First-principles data

trirutile-type Bi2MgO6, mobile holes (h⁺) | HSE06+SOC | S (300 K, doping 1e+21 cm⁻³): 57 μV/K
SrPd3AuIn (P-6m2) | r2SCAN | EFG Vzz (Au): -26.1 ×10²¹ V/m² | asymmetry parameter η of the Au EFG tensor: 0.00 | abs(CQ) for Au: 345 MHz | highest zero-field quadrupole resonance frequency of the Au nuclei: 172 MHz
monoclinic Mn2Fe(PO4)3 (C2/c), at 300 K | r²SCAN+U | lattice thermal conductivity κL in the a direction: 1.8 W/(m K)
SiO2–Cr3Nb interface | r2SCAN (remark: a learned potential made the glass) | rigid work of separation: 1.747 J m-2
orthorhombic europium germanide EuGe (Cmcm) | r²SCAN+U | paramagnetic Curie–Weiss temperature: 83 K
tetragonal barium gold indium silicide BaAuIn2Si (I4mm) | r2SCAN | EFG Vzz (Au): -15.5 ×10²¹ V/m² | asymmetry parameter η of the Au EFG tensor: 0.00
Hf2Au on InAlAs2(001) | r2SCAN | interfacial energy: 0.41 J m-2
monoclinic Ca-Rh-Ir compound Ca4RhIr (C2/c) | r2SCAN | EFG Vzz (Ir): -6.17 ×10²¹ V/m² | asymmetry parameter η of the Ir EFG tensor: 0.62 | abs(CQ) for Ir: 122 MHz | highest zero-field quadrupole resonance frequency of the Ir nuclei: 64.7 MHz
rhombohedral nickel sulfide Ni2S3 (R-3c) | r²SCAN+SOC | Ni orbital moment for magnetization along the c axis: 0.028 μB | orbital magnetic moment of nickel with spins along the a axis: 0.032 μB
MoTe2 (P-6m2) | r²SCAN+SOC (remark: The undoped crystal's own electrons and holes change the coefficient by 10 μV/K or more up to 10¹⁹ per cm³ at 900 K, and the second set's often at heavier doping and lower temperature too. Those values hang on the gap, and on giving electrons and holes the same relaxation time. r2SCAN usually makes a gap too narrow. HSE06 gives these bands a gap of 1.17 eV) | intrinsic S at T = 900 K (DOS scattering model): 57 μV/K
orthorhombic titanium gold boride Ti2AuB2 (Cmmm) | r2SCAN | abs(CQ) for Au: 175 MHz | highest zero-field quadrupole resonance frequency of the Au nuclei: 91.9 MHz | asymmetry parameter η of the B EFG tensor: 0.22
cubic Ag(111)/rhombohedral BiAlO3(11-20) | r²SCAN+rVV10 with HSE06 band edges (remark: this method failed a lab check: a barrier's change between two metals on one substrate) | electron barrier height: 0.77 eV
Cu2HgGeTe2S2 (Fmm2), holes | HSE06+SOC | S (900 K, doping 1e+18 cm⁻³): -98 μV/K | S (900 K, doping 1e+19 cm⁻³): 268 μV/K | S (900 K, doping 1e+20 cm⁻³): 293 μV/K | S (900 K, doping 1e+21 cm⁻³): 140 μV/K
SiO2(100) (I-42d) on top of tetragonal Ba4As2O(001) | r²SCAN+rVV10 | work of separation (WoS): 0.87 J m-2 | interfacial dipole: 1.70 eV
orthorhombic LaLuO3 | GW (G0W0 from r²SCAN) | calculated smallest direct gap: 6.92 eV | calculated Eg^SOC: 6.68 eV | calculated smallest same-k valence-to-conduction gap with SOC: 6.70 eV [observed: optical gap 5.6 eV (at an unstated temperature, on a single crystal)]
eta-Ti4Ni2O, XPS Ti 2p signal, reference: titanium, in space group 194 | r2SCAN | core-level shift: 0.15 eV | final-state screening contribution to the chemical shift: 0.08 eV
Ti3CrIr2 (P4/mmm), 193Ir Mössbauer spectrum | r2SCAN | QS(Ir): -1.99 mm/s | EFG Vzz (Ir): -12.9 ×10²¹ V/m² | asymmetry parameter η of the Ir EFG tensor: 0.00
Mg2PtCu (I-4m2) | r2SCAN | EFG Vzz (Pt): -15.8 ×10²¹ V/m² | asymmetry parameter η of the Pt EFG tensor: 0.00
tetragonal terbium palladium antimonide TbPdSb2 (P4/nmm) | r2SCAN | energy width ΔE of the hyperbolic window: 0.00 eV
tetragonal cerium iridium platinum silicide CeIrPtSi2 (P4/nmm), iridium-193 Mössbauer spectra | r2SCAN | chemical isomer shift of Ir relative to iridium metal: -0.06 mm/s | QS(Ir): -0.98 mm/s | EFG Vzz (Ir): -6.33 ×10²¹ V/m² | asymmetry parameter η of the Ir EFG tensor: 0.04
monoclinic Ti(H2PO4)(PO4) (P2_1/c) | r²SCAN+rVV10 | single-axis rms displacement u_rms (Ti, 0 K): 0.039 angstrom | single-axis rms displacement u_rms (H, 0 K): 0.148 angstrom | single-axis rms displacement u_rms (P, 0 K): 0.042 angstrom | single-axis rms displacement u_rms (O, 0 K): 0.063 angstrom
hexagonal Mo-Pd-Pt compound MoPd3Pt3 (P6_3/m) | r2SCAN | EFG Vzz (Pt): -3.65 ×10²¹ V/m² | asymmetry parameter η of the Pt EFG tensor: 0.45
tetragonal sodium gold carbide NaAuC2 (P4/mmm) | r2SCAN | abs(CQ) for Au: 1260 MHz | highest zero-field quadrupole resonance frequency of the Au nuclei: 630 MHz | EFG Vzz (C): -4.47 ×10²¹ V/m²
Fe5Ga2Si (I4/mmm) | r²SCAN+SOC | MAE density: -1.13 MJ/m³ | MAE: -0.14 meV per magnetic atom
rhombohedral Zr-V-Fe compound Zr2V3Fe (R-3m) | r²SCAN+SOC | MAE density: -0.84 MJ/m³ | MAE: -0.13 meV per magnetic atom
cubic Sc-Mo-Mn compound ScMoMn4 (F-43m) | r²SCAN+SOC | MAE density: 1.00 MJ/m³ | MAE: 0.14 meV per magnetic atom
trigonal RbCr(SO4)2 (P-3), at 300 K | r²SCAN+U | median relaxation time of heat-carrying phonons along the highest-κ direction: 2.0 ps
tetragonal silver copper aluminum selenide AgCuAl2Se4 (I-42m) | GW (G0W0 from r²SCAN) | calculated smallest direct gap: 2.02 eV | calculated Eg^SOC: 1.98 eV | calculated smallest same-k valence-to-conduction gap with SOC: 1.98 eV
orthorhombic lanthanum tin phosphide La4SnP2 (Cmcm) | r²SCAN+rVV10 | V/N: 31.4 Å3/atom
AlSnSe (R-3m), holes | HSE06+SOC | max. power factor/τ (T = 600 K): 1.5 ×10¹⁰ W/(m K² s) | max. power factor/τ (T = 900 K): 3.7 ×10¹⁰ W/(m K² s)
monoclinic calcium lanthanum niobium oxide Ca2LaNbO6 (Pc), substitutional fluorine impurity at the oxygen site, site 2a at 0.97 0.47 0.81, in the growth that favours it most | r²SCAN with HSE06 band edges (remark: further charges may be stable) | formation energy with the Fermi level at midgap: -0.79 eV
orthorhombic KHg(OCN)3 (Pnma) | r2SCAN | EFG Vzz (Hg): -47.0 ×10²¹ V/m² | asymmetry parameter η of the Hg EFG tensor: 0.24